Calculated properties

* ZnS2 (Pa-3): r2SCAN V/N 17.5 A^3/atom
* PrNi5 (P6/mmm, hexagonal): rVV10 (remark: 4f moments left out) net magnetic moment μ 0.24 Bohr magnetons per atom
* titanium(III) oxide chloride (Pmmn, orthorhombic): vdW-DF-cx lattice constant a 3.221 Å, cell parameter along the b axis 3.989 Å, lattice parameter c 7.595 Å; vs observed: a = 3.361, b = 3.786, c = 8.045 Å (diffraction, on the paper's own axes)
* BaTiSi3O9 (P-6c2, hexagonal): HSE06+D3 second-order elastic constant C33 233 GPa, second-order elastic constant C44 60.2 GPa, second-order elastic constant C66 65.2 GPa
* eulytine (bismuth orthosilicate): PBEsol V/N 14.3 A^3/atom; vs observed: volume = 14.38 Å³/atom (diffraction)
* cubic zirconium(IV) oxide: LDA highest zone-centre mode frequency (LO/TO splitting included) 664 1/cm, zone-center LO phonon frequency 664 1/cm; vs observed: zone-centre LO phonon = 680 cm⁻¹ (fluorite)
* Rb2TeI6 (Fm-3m): HSE06 formation energy per atom -0.84 eV atom⁻¹
* stannite-type CZGeSe: rev-vdW-DF2 formation energy per atom -0.34 eV atom⁻¹